Simulation summary

crystal & symmetry & case & theory & remark & result & measured \\
\hline
AgInSe2O8 & C2/m & - & HSE06 & - & mean distance between the indium site and the 6 closest atoms 2.153 Å & - \\
LiLaSe2 & R-3m, no. 166 & - & PBEsol & - & computed E_gap 1.58 eV & - \\
scheelite-type YVO4 & I41/a & -3% biaxial strain in the (100) plane & r2SCAN+D3(BJ) & - & low-frequency dielectric constant 15.6 & unstrained YVO4 (I41/amd): static permittivity 9.9 (polycrystal, microwave dielectric measurement) \\
LaHfN2 & R-3m & - & PET-OMAD-S (machine-learned potential) & - & bulk elastic modulus 176 GPa & - \\
SnSi2 & Imm2 & - & LDA & - & computed E_gap 0.20 eV & - \\
Pb6CdSTe6 & R3m & - & HSE06 & without LO-TO splitting & ω_max(Γ) 191 cm-1 & - \\
Ga5Al3Sb4As4 & Amm2, no. 38 & uniaxial [100] strain of -1.5% & PBEsol & - & min. optical phonon freq. at Γ (imag. as negative) 46.15 cm-1 & - \\
CsLiMnTe2 & I-4m2, no. 119 & (001) plane strained biaxially by -0.8% & r2SCAN & not the ground state & min. optical phonon freq. at Γ (imag. as negative) 50.94 cm-1 & - \\
Mg2ScGe & P4/mmm, no. 123 & - & PBEsol & - & electronic density of states near the Fermi level (within about 0.2 eV) 0.368 states/eV per atom; ⟨v_F⟩ 6.332 10⁵ m/s; polycrystalline shear modulus in the Voigt-Reuss-Hill approximation 49.64 GPa; E_Hill 118.3 GPa; elastic stiffness c11 119.8 GPa; elastic stiffness c12 54.00 GPa & - \\
CsSrSb & P4/nmm & - & HSE06 & - & computed smallest direct gap 1.987 eV; harmonic average of the effective mass of holes over crystal directions 1.032 m_0 & - \\
Pd2FeAu & P4/mmm & - & HSE06 & doubtful: it relaxed to a cell whose proportions differ from the given one's by over 8% & S-wave velocity of the polycrystalline material 1.835 km/s; θ_D^el 248.6 K & - \\
Li4BaBi2 & R-3m, no. 166 & - & PBEsol & - & m_e* 0.35 m_0 & - \\
CdPSe3 & R-3, no. 148 & - & MACE-MPA-0+D3(BJ) (machine-learned potential) & - & min. optical phonon freq. at Γ (imag. as negative) 29.82 cm-1 & - \\
AuGaSe2 & I-42d, no. 122 & - & PBEsol & - & volume per atom 24.2 Å^3/atom & - \\
Ba2Pd2Si3Ge3 & C2, no. 5 & - & r2SCAN & - & bulk elastic modulus 80 GPa & - \\
GaB2NAs2 & P3m1 & - & PBEsol+D4+SOC & - & volume per atom 12.8 Å^3/atom & - \\
In4SiGeS2Te4 & Amm2, no. 38 & - & PBEsol & - & mean Si NN distance 2.321 Å & - \\
V2Mo & Fmmm, no. 69 & - & HSE06 & - & electronic density of states near the Fermi level (within about 0.2 eV) 0.828 states/eV per atom; ⟨v_F⟩ 5.524 10⁵ m/s & - \\
Sr2YScAg4Zn2 & C222, no. 21 & - & OFR2 & doubtful: it includes the strain energy of another functional's geometry & enthalpy of formation -0.18 eV/atom & - \\
ZnY3C & Pm-3m, no. 221 & - & PBEsol & without LO-TO splitting & ω_max(Γ) 258 cm-1 & - \\
HfZr2Ti3N6 & C2/m & - & HISS & - & volume per atom 10.5 Å^3/atom & - \\
MgLa2SiO6 & R-3, no. 148 & - & LDA+U & - & low-frequency dielectric constant 23.7 & - \\
FeSi-type RuSi & - & uniaxial [110] strain of -1% & PET-MAD-S 1.6 (machine-learned potential) & - & E_strain 0.866 meV per atom; axial stress under uniaxial loading (tensile positive) -2.057 GPa & - \\
In2Al2P3As & P-4m2, no. 115 & - & r2SCAN & - & volume per atom 23.6 Å^3/atom & - \\